Computed values

trigonal SnGe2SeTe2 (No. 156), neutral vacancy on the Sn sublattice (V(Sn)), 24-atom cell
functional: PBEsol
mean outward relaxation of the nearest neighbours around the defect: 0.073 Å
max. displacement of host atoms: 0.268 Å

(110) B1 CsF surface, 4.3 Å film
functional: RPBE
remark: doubtful: it includes the strain energy of another functional's geometry
surface energy: 0.11 J m-2

hexagonal SnInCdAu2 (No. 187), Ag replacing In (Ag(In)) (site 2 of 2), 25% Ag
functional: PBE
density of states N(E) averaged over approximately EF ± 0.4 eV: 0.385 states/eV per atom

AlGaPSb, (11-20) film, about 8 Å thick (on the ordered crystal's own axes), with N for the outermost Sb
functional: HSE06@PBE
conduction band minimum below the vacuum level: 3.68 eV

rhombohedral Au3AsS3 (No. 161), Pb replacing As (Pb(As)), 1 in 4
functional: PBEsol
energy of substitution: -0.09 eV

B2 KCl (Pm-3m), (110) surface, 15.9 Å film
functional: r²SCAN+D4
calculated VBM–CBM gap: 5.14 eV
measured: bulk KCl (Fm-3m): band gap 8.4 eV (direct)

(11-20) AlB2-type ZrB2 surface, 6.3 Å film
functional: LDA
surface energy: 3.97 J m-2

2H-SiC (P63mc), (10-10) surface, 13.4 Å film, hydrogen-capped
functional: r2SCAN
film thickness t between the outermost non-hydrogen atom centers: 11.49 Å
shortest distance between non-H atoms: 1.869 Å

(001) monoclinic TiGeSi surface (No. 13), 9.1 Å film
functional: LDA
remark: doubtful: it includes the strain energy of another functional's geometry
surface energy: 2.00 J m-2

(100) orthorhombic MoGeSi surface (No. 31), 5.1 Å film
functional: PET-OMat-S (machine-learned potential)
surface energy: 1.86 J m-2

MoS2 (Cm)
functional: PBE+D3(BJ)
a-axis lattice constant: 5.459 Å
unit-cell parameter b: 3.152 Å
c-axis length: 6.256 Å
calculated density: 5.161 g/cm³
⟨dNN⟩: 2.399 Å
average distance between S and its 3 nearest neighbours: 2.399 Å
measured: MoS2 (hexagonal, molybdenite, P63/mmc): density 5.06 g/cm³ (288 K)

2H-WS2, sheet, 3 layers
functional: LDA
conduction band minimum below the vacuum level: 4.29 eV
measured: WS2 (R3m): electron affinity 3.62 eV (film, 1 layer, inverse photoemission with UPS)

rhombohedral Co2BaP2O8 (No. 148)
functional: PBE
remark: doubtful
density of states N(E) averaged over approximately EF ± 0.4 eV: 0.314 states/eV per atom
spin polarisation in the vicinity of the Fermi level: -99.63 %

C15 Al2Ca, La replacing Ca (La(Ca)), 12.5% La
functional: PBE+D4
density of states N(E) averaged over approximately EF ± 0.4 eV: 0.501 states/eV per atom

(010) monoclinic CoLiF4 surface (No. 14), 9.6 Å film
functional: r2SCAN
remark: not the ground state
⟨dNN⟩: 1.860 Å
film thickness (nucleus to nucleus): 8.998 Å
shortest interatomic distance d_min: 1.773 Å

orthorhombic ordered Pt2Ge0.5Si0.5 (No. 65), neutral vacancy on the Ge sublattice (V(Ge)), 24-atom cell
functional: r2SCAN
density of states N(E) averaged over approximately EF ± 0.4 eV: 0.315 states/eV per atom